Computed values

- tetragonal Cs9GaO4 (space group No. 140): r2SCAN+rVV10 average Bader volume of Cs 73.9 Å^3, average Bader volume of Ga 9.3 Å^3, average Bader volume of O 18.0 Å^3
- Fr2RbRuF6 (space group Fm-3m): r2SCAN net spin moment 0.10 μ_B/atom
- Ta2Ru3Zn (space group P4/mmm): r2SCAN unscreened Drude plasma frequency ħω_p 2.69 eV, lowest bare plasma energy over all polarisations 0.75 eV, lowest volume plasmon energy E_p 15.84 eV, total solar absorptance of an opaque surface 45 %, visible light transmission (VLT) through a 10 nm film 14 %, width of the hyperbolic frequency range 0.00 eV
- tetragonal ScMgIrPd (space group No. 99), iridium-193 Mössbauer spectra: r2SCAN chemical isomer shift of Ir relative to iridium metal 0.62 mm/s
- tetragonal Zn4BeS5 (space group No. 119): r2SCAN mean Bader effective charge Q_B of Zn 0.96 e, mean Bader effective charge Q_B of Be 1.68 e, mean Bader effective charge Q_B of S -1.10 e
- orthorhombic AgScF4 (space group No. 65): r2SCAN shifted to the HSE06 gap direct absorption edge (α = 1 μm⁻¹) 5.49 eV, theoretical absorption onset energy minus bandgap 0.89 eV, direct absorption edge (α = 10 μm⁻¹) 6.19 eV, direct-transition absorption coefficient α(589 nm) 0.00 per μm, ideal solar cell efficiency for a 0.5 μm thick absorber with direct absorption only 0.0 %
- orthorhombic RhGaAl2 (space group No. 63): r2SCAN lightness (L*) 77, CIE a* 2, CIELAB b* (+ yellow, − blue) 0.00, chroma C* 2
- monoclinic SrGeO3 (space group No. 14): r2SCAN magnitude of the Ge quadrupole coupling constant 73.4 MHz, highest Ge NQR frequency 11.7 MHz
- orthorhombic Pt6Zn5In (space group No. 71): r2SCAN average Bader volume of Pt 18.6 Å^3, average Bader volume of Zn 10.3 Å^3, average Bader volume of In 13.5 Å^3
- monoclinic Sm5V2O12 (space group No. 12): r2SCAN+U average volume per atom 13.6 Å³/atom
- trigonal Ni2Pt3Ag (space group No. 164): r2SCAN lightness (L*) 85, CIE a* 0.00, CIELAB b* (+ yellow, − blue) 4, chroma C* 4
- tetragonal Zr2MnCoIr2Al2 (space group No. 115): r2SCAN (remark: metallic, and in good metals electrons carry most of the heat) bulk-to-shear modulus ratio 2.37, longitudinal sound velocity 5.21 km s⁻¹, transverse sound velocity 2.71 km s⁻¹, Debye sound velocity v_D 3.03 km s⁻¹, θ_D 361 K, amorphous limit of the lattice thermal conductivity 0.95 W/mK
- cubic ScTiCuGa (space group No. 216): r2SCAN occupation n_4s per Ga atom 1.3, centre of gravity of the occupied Ga 4s states with respect to the Fermi energy -6.65 eV, occupation n_4p per Ga atom 2.9, centre of gravity of the occupied Ga 4p states with respect to the Fermi energy -2.31 eV
- tetragonal LaRh2Zn4 (space group No. 136): r2SCAN ΔH_f -0.54 eV atom⁻¹
- tetragonal Pt5SiSb (space group No. 123): r2SCAN interband contribution to ε_2 at 0.5 eV 41, interband contribution to ε_2 at 0.75 eV 33, interband contribution to ε_2 at 1 eV 22, interband contribution to ε_2 at 1.25 eV 33, interband contribution to ε_2 at 1.5 eV 36, interband contribution to ε_2 at 2 eV 27
- half-Heusler TiPtSn: r2SCAN average volume per atom 19.8 Å³/atom [experimental value: volume 19.48 Å³/atom (diffraction)]